Computed values

zinc indium sulfide (ZnIn₂S₄) in I4̄
functional: hybrid DFT (HSE06)
calculated min. direct gap: 2.65 eV
calculated band gap in the presence of spin-orbit coupling: 2.62 eV
experimental value: ZnIn2S4 (hexagonal, P63mc): band gap = 2.4 eV (powder, UV-vis diffuse reflectance); ZnIn2S4 (phase not stated): band gap = 2.59 eV